Computed values

ordered NbSe₀.₅S₀.₅ (space group Cm, #8) (+2% (001) biaxial strain) was studied in PBEsol, where its calculated band gap equals 0.00 eV. ε-FeSi (space group P2₁3, #198) was studied in LDA (remark: doubtful: the gap is so narrow that the bands may be crossed or inverted), where its calculated band gap equals 0.12 eV. In the lab, it shows a band gap of 0.07 eV (cubic B20, single crystal, 10 K, infrared reflectivity with Kramers-Kronig analysis). Within HSE06, AgNi3Cu2 (space group P-3m1) (on the lattice of CoNi3Cu2) (remark: doubtful: the cell isn't fully relaxed) is found to have a calculated band gap of 0.00 eV. Within HSE06, HfTi₂Fe₃Rh₃Ga₃ (space group Imm2, #44) (remark: doubtful) is found to have a calculated band gap of 0.86 eV. Within PBEsol+DMFT, Ru2In3Pb (space group Pmmm) is found to have a calculated band gap of 0.00 eV. Within M06-SX, Sc₄ZrCd₅ (space group P4/mmm, #123) is found to have a calculated band gap of 0.00 eV. ordered Sn₀.₅Si₁.₅GeC (space group Cm, #8) (P = 6 GPa) was studied in PBEsol, where its calculated band gap equals 0.00 eV. Ni₃ZnAl₂ (space group P4/mmm, #123) was studied in r2SCAN, where its calculated band gap equals 0.00 eV. Au2AlGaSSe3 (space group P1) (on the lattice of Ag2AlGaSSe3) was studied in PBEsol, where its calculated band gap equals 1.28 eV. Sr₂Cr₃As₂O₂ (space group I4/mmm, #139) (ferromagnetic order) was studied in PBEsol, where its calculated band gap equals 0.00 eV. Within vdW-DF2, CoPd₄Zn (space group P4/mmm, #123) is found to have a calculated band gap of 0.00 eV. NaLi₂IrH₆ (space group P3̄m1, #164) was studied in DSH, where its calculated band gap equals 5.94 eV. MnWSe₄ (space group P2/c, #13) was studied in HSE06, where its calculated band gap equals 0.00 eV. Zn2Hg2SeTe3 (space group P3m1) (on the lattice of Cd2Hg2SeTe3) was studied in r2SCAN, where its calculated band gap equals 0.00 eV. PrSCl (space group P4/nmm) was studied in HSE06, where its calculated band gap equals 1.70 eV. Within GW (G0W0@PBE), wurtzite CdTe (space group P63mc) is found to have a calculated band gap of 1.45 eV. In the lab, CdTe (P63mc) shows a band gap of 1.47 eV (film, UV-Vis absorption). Within HSE12s, Hf₄BP₃ (space group Pm3̄m, #221) is found to have a calculated band gap of 0.00 eV. B-type Sc2O3 (space group C2/m) (at 6 GPa) was studied in r2SCAN, where its calculated band gap equals 4.10 eV. When Sc2O3 (cubic, Ia-3) at ambient pressure is measured, the band gap is 6.0 eV. Within HSE12, PdSBr (space group C2/m, #12) (ε_biax = +3% in the (001) plane, all other strains zero) is found to have a calculated band gap of 1.66 eV. Within r2SCAN+D3(BJ), VPt₂S₂Se₄ (space group P3m1, #156) (ferromagnetic order) is found to have a calculated band gap of 0.00 eV. Mo₆C₅ (space group C2/m, #12) (lattice parameters set to Nb₆C₅ values) was studied in HSE06, where its calculated band gap equals 0.00 eV. Within HSE12s, ordered In₀.₂Ga₀.₄Al₀.₄P (space group C222₁, #20) is found to have a calculated band gap of 2.20 eV. RhNi3Al4 (space group P4/mmm) was studied in N12-SX, where its calculated band gap equals 0.00 eV. ordered PtSe₁.₂Te₀.₈ (space group P3̄m1, #164) (+1.5% [11̄00] uniaxial strain, lateral dimensions fixed) was studied in HSE06+D3(BJ), where its calculated band gap equals 0.00 eV.